First-principles data

compound, space group, case, theory, remark, result, lab value
In2GaPAs2, I-4m2, -, DFT (LDA), -, lowest optical phonon at the zone centre (negative if imaginary) 57.11 cm⁻¹, -
TiW₂, Cmmm, +0.75% biaxial strain in the (001) plane, MACE-MPA-0 (machine-learned potential), -, "energy relative to the unstrained cell 2.056 meV/atom; mean in-plane stress, positive in tension 2.686 GPa", -
TaTi3Si2Ge2, Pmmm, -1.5% biaxial strain in the (100) plane, DFT-PBE, -, longest distance from Ta to its first shell of neighbours 2.919 Å; strain normal to the (100) plane 1.451 %, -
Ca₂SiO₄, P6₃mc, -, DFT-r2SCAN, -, volume 13.8 Å³/atom, Ca2SiO4 (P21/c): volume 12.36 Å³/atom (diffraction)
ferroelectric LiTaO₃, -, +0.8% uniaxial strain along [0001], DFT-PBEsol, -, mean transverse strain -0.232 %, -
Cs₂TaPAs, Immm, -, DFT-PBEsol, doubtful: it relaxed to a cell whose proportions differ from the given one's by over 8%, formation energy 0.00 eV/atom, -
Mn₂FeCo, Pmm2, +1% uniaxial strain along [001], DFT-PBE, doubtful, longest distance from Mn to its first shell of neighbours 2.535 Å; mean transverse strain -0.241 %, -
ordered Ge₀.₅Sn₀.₅S₀.₅Se₀.₅, R3m, +2% biaxial strain in the (0001) plane, DFT (LDA), -, volume 22.7 Å³/atom, -
Sr₂MnS₄, I4/mmm, "+3.6% biaxial strain in the (001) plane, other dimensions held", PET-OMat-S (machine-learned potential), -, "energy relative to the unstrained cell 19.66 meV/atom; mean in-plane stress, positive in tension 3.476 GPa", -
NaMnH₃, Pm-3m, -0.75% biaxial strain in the (111) plane, SevenNet-0 (machine-learned potential), not the ground state, "energy relative to the unstrained cell 0.299 meV/atom; mean in-plane stress, positive in tension -0.707 GPa", -
MgPbAl₄O₈, F-43m, -, DFT (LDA), -, mean electron effective mass 1.95 m_e, -
CdSiCS, P3m1, -0.5% uniaxial strain along [0001], DFT-PBE, -, calculated band gap 0.70 eV, -
CoNiPAs, Pmm2, at 8 GPa, DFT (LDA), -, density of states within about 0.2 eV of the Fermi level 0.574 states/eV per atom, -
CrFeB₈, P2/m, +1.5% uniaxial strain along [100], DFT-PBEsol, -, longest distance from Cr to its first shell of neighbours 2.247 Å; mean transverse strain -0.253 %, -
SnMoS₄, Imma, -, WC, -, volume 22.4 Å³/atom, -
Cs3Mn2F9, P63/mmc, -, DFT-r2SCAN, -, largest spin moment on one atom 3.770 μB, -
rock-salt AgBr, Fm-3m, +0.5% biaxial strain in the (111) plane, GW (G0W0 from LDA), -, calculated band gap 1.86 eV, unstrained AgBr (Fm-3m): band gap 2.6 eV
Pb6S5Se, P-3m1, "+4.5% biaxial strain in the (0001) plane, other dimensions held", DFT-PBE, -, mean distance to the nearest neighbour 3.106 Å; shortest distance from Se to its first shell of neighbours 3.174 Å; longest distance from Se to its first shell of neighbours 3.174 Å, -
Mn₂HgSn, Pmmm, +3% biaxial strain in the (100) plane, MACE-MPA-0 (machine-learned potential), -, "energy relative to the unstrained cell 7.292 meV/atom; mean in-plane stress, positive in tension 2.224 GPa", -
HfZrGe2O8, I-4, -1% biaxial strain in the (100) plane, MACE-MPA-0 (machine-learned potential), -, volume 10.6 Å³/atom, -
Fe, I4/mmm, -0.5% biaxial strain in the (001) plane, DFT-r2SCAN, -, net magnetic moment 0.00 μB/atom, "Fe (bct, I4/mmm): saturation moment per atom 2.2 μB (40 K, 0.8 nm film on MgO(001), Au capped, polarised neutron reflection)"
ZrNb₄C₂N₃, R-3m, at 5 GPa, DFT-PBE, -, density of states within about 0.2 eV of the Fermi level 0.411 states/eV per atom, -
rutile WO₂, P4₂/mnm, -, DFT-PBEsol, -, volume 11.0 Å³/atom, WO2 (P21/c): volume 11.09 Å³/atom (diffraction)
TiSiO₄, P-6m2, +1% uniaxial strain along [1-100], DFT (LDA), -, calculated smallest direct gap 4.025 eV, -